First-principles data

tetragonal AlTaO4 (aluminum tantalate) (space group I-4m2, tetragonal) by PBE => density 6.394 g/cm³, mean distance to the nearest neighbour 1.951 Å, lattice constant a 3.838 Å, lattice constant c 9.586 Å, mean distance from the Al site to its 6 nearest neighbours 1.952 Å; vs lab value: AlTaO4 (alumotantite, Pbcn): density 7.47 g/cm³
orthorhombic B2 Fe3 Ni1 (space group Fmm2, orthorhombic) by PET-OMat-S (machine-learned potential) => volume 9.0 Å³ per atom
NiO2, sheet, -1.5% biaxial strain in its plane by PW91 => lowest optical phonon at the zone centre (negative if imaginary) 491.1 cm⁻¹
rhombohedral Fe1 O3 Tl1 (space group R-3c, rhombohedral) by PET-OMat-S (machine-learned potential) => elastic Debye temperature 368.0 K
trigonal Mg2GeO4 (magnesium orthogermanate) (space group P-3m1, trigonal), under uniaxial strain of +1.6% in the [11-20] direction by r²SCAN => lattice constant a 5.979 Å, lattice constant c 4.931 Å, density 3.986 g/cm³, mean distance to the nearest neighbour 1.849 Å, shortest distance from O to its first shell of neighbours 1.737 Å, longest distance from O to its first shell of neighbours 1.784 Å; vs lab value: unstrained Mg2GeO4 (olivine, Pnma): density 4.018 g/cm³ (298 K)
rock-salt LaAs (space group Fm-3m), -1.2% biaxial strain in the (001) plane by PBE => lowest optical phonon at the zone centre (negative if imaginary) 111.2 cm⁻¹
ZrSn3S8 (space group R-3m), -2% uniaxial strain along [0001] by PET-OMat-S (machine-learned potential) => volume 24.0 Å³ per atom
orthorhombic Al3 As2 In1 Sb2 (space group Amm2, orthorhombic), same cell size and shape as GaAl3Sb2As2 by r2SCAN+D3(BJ) => bulk modulus 78 GPa
tetragonal La3 N3 O4 Ti2 (space group I-4m2, tetragonal), under uniaxial strain of -1% in the [001] direction by PBEsol => electron effective mass 0.43 electron masses
BaSrZr2O6 (space group Fm-3m) by PBEsol => shear modulus (Hill average) 96.43 GPa, Young's modulus (Hill average) 241.8 GPa, elastic constant C11 332.8 GPa, elastic constant C12 79.43 GPa, elastic constant C44 80.25 GPa
MoCoAl (space group P31m) by PBE => volume 13.7 Å³ per atom
rock-salt NaF (space group Fm-3m) by optB88-vdW => volume 12.6 Å³ per atom; vs lab value: volume 12.44 Å³/atom (303 K, diffraction)